| formula | symmetry | system | theory | remark | result | experimental value |
|---|---|---|---|---|---|---|
| BeTe₂Zn | Pmn2₁ | Sb_{Te} (next to 3 Be and 1 Zn), 1 in 16 | r2SCAN | - | lattice constant a 4.146 Å; lattice constant b 8.325 Å; lattice constant c 5.884 Å; mean distance from the doped site to its 4 nearest neighbours 2.474 Å; change in volume per atom -0.334 % | - |
| As₂SSe₂ | C2/m | Sb_{As} (6-fold site), 1 in 12 | r2SCAN+D3(BJ) | - | lattice constant a 13.79 Å; lattice constant b 3.688 Å; lattice constant c 9.545 Å; mean distance from the doped site to its 6 nearest neighbours 2.773 Å; change in volume per atom 1.849 % | - |
| AlCZr₂ | R3̄m | - | r2SCAN | - | lattice constant a 3.316 Å; lattice constant c 21.79 Å | - |
| AsPrTe | Pnma | - | PBEsol | - | lattice constant a 7.580 Å; lattice constant b 4.075 Å; lattice constant c 10.01 Å; density 7.376 g/cm³; mean distance to the nearest neighbour 2.923 Å; shortest distance between two atoms 2.614 Å | a = 7.728, b = 4.12, c = 10.137 Å (153 K, on the paper's own axes) |
| Cr₄MgS₈ | R3̄m | - | r2SCAN | - | lattice constant a 6.965 Å; lattice constant c 16.99 Å | - |
| MgRuCoSi | F-43m | - | r2SCAN | - | lattice constant a 5.807 Å | - |
| Pb2CdS2Se | I4/mmm | Al substituting for Pb, 1 in 10 | PBEsol | - | lattice constant a 4.073 Å; lattice constant c 17.48 Å; mean distance from the doped site to its 6 nearest neighbours 2.628 Å; change in volume per atom -1.844 % | - |
| stannite CdCu₂Se₄Sn | I4̄2m | W_{Cu}, 1 in 8 | r2SCAN | - | lattice constant a 5.862 Å; lattice constant c 11.75 Å; mean distance from the doped site to its 4 nearest neighbours 2.410 Å; change in volume per atom 2.741 % | - |
| HfZn₃Zr₄ | P4/mmm | - | PBEsol | - | lattice constant a 3.153 Å; lattice constant c 15.24 Å | - |
| LiNbO3-type ZnSnO3 | R3c | Ge substituting for Sn, 1 in 8 | r2SCAN | - | lattice constant a 5.249 Å; lattice constant c 13.94 Å; mean distance from the doped site to its 6 nearest neighbours 1.944 Å; change in volume per atom -1.887 % | - |
| GeTeU | I4/mmm | Nb_{U}, 10% Nb | PBEsol | - | lattice constant a 4.037 Å; lattice constant c 16.89 Å; mean distance from the doped site to its 9 nearest neighbours 2.905 Å; change in volume per atom -1.519 % | - |
| Al₂Br₈Ti | C2/c | Hg_{Al}, 1 in 8 | r2SCAN+D3(BJ) | - | lattice constant a 18.24 Å; lattice constant b 7.957 Å; lattice constant c 12.53 Å; mean distance from the doped site to its 4 nearest neighbours 2.680 Å; change in volume per atom 0.573 % | - |
| B₄MnNbTa | Imm2 | Sn_{Ta}, 1 in 5 | PBEsol | - | lattice constant a 3.048 Å; lattice constant b 3.216 Å; lattice constant c 13.69 Å; mean distance from the doped site to its 7 nearest neighbours 2.475 Å; change in volume per atom 1.031 % | - |
| Mo₃NbS₄Se₄ | P6̄m2 | - | r2SCAN+D3(BJ) | - | lattice constant a 3.271 Å; lattice constant c 25.18 Å | - |
| CdHg₂S₃ | Cmc2₁ | Cu_{Hg}, 1 in 12 | r2SCAN | - | lattice constant a 12.42 Å; lattice constant b 7.174 Å; lattice constant c 6.793 Å; mean distance from the doped site to its 4 nearest neighbours 2.308 Å; change in volume per atom -2.335 % | - |
| CuF₅Fr₂ | P4/mmm | O_{F} (5-fold site), 10% O | r2SCAN | doubtful: the cells may differ in a second way, such as a distortion that only some of them made, so their differences needn't come from the stated change | lattice constant a 6.514 Å; lattice constant c 4.271 Å; mean distance from the doped site to its nearest neighbour 1.743 Å; change in volume per atom 0.551 % | - |
| FeLa₂LiO₆ | R3̄ | Br_{Li}, 1 in 4 | r2SCAN | not the ground state | lattice constant a 5.544 Å; lattice constant c 13.26 Å; mean distance from the doped site to its 6 nearest neighbours 1.965 Å; change in volume per atom 4.912 % | - |
| ordered Ge₁.₅Si₁.₅C₄ | R3m | P_{Si} (site 2 of 3), 8.33% P | r2SCAN | - | lattice constant a 3.093 Å; lattice constant c 52.84 Å; mean distance from the doped site to its 4 nearest neighbours 1.832 Å; change in volume per atom -0.245 % | - |
| Au₂Cu₃InSn₆ | Cm | - | r2SCAN | - | lattice constant a 13.00 Å; lattice constant b 4.320 Å; lattice constant c 9.297 Å | - |
| RuSiY | Pnma | - | r2SCAN | - | lattice constant a 6.999 Å; lattice constant b 4.323 Å; lattice constant c 7.083 Å; density 6.758 g/cm³; mean distance to the nearest neighbour 2.606 Å; shortest distance between two atoms 2.442 Å | - |
| elpasolite Rb2NaAlF6 | Fm-3m | - | r2SCAN | - | lattice constant a 8.259 Å | a = 8.291 Å (single crystal, 293 K, single-crystal X-ray diffraction) |
| Ba₂GaPt₃ | Pmm2 | Ge_{Ga}, 1 in 4 | r2SCAN | - | lattice constant a 4.279 Å; lattice constant b 4.617 Å; lattice constant c 7.941 Å; mean distance from the doped site to its 3 nearest neighbours 2.436 Å; change in volume per atom -0.150 % | - |
| IrPtSn₄ | P4/mmm | Cu_{Ir}, 1 in 4 | r2SCAN | - | lattice constant a 4.534 Å; lattice constant c 6.443 Å; mean distance from the doped site to its 8 nearest neighbours 2.784 Å; change in volume per atom 0.449 % | - |
| InSiTe₃ | P3̄1m | B_{Si}, 1 in 6 | r2SCAN+D3(BJ) | - | lattice constant a 7.018 Å; lattice constant c 7.175 Å; mean distance from the doped site to its 4 nearest neighbours 2.205 Å; change in volume per atom -2.454 % | - |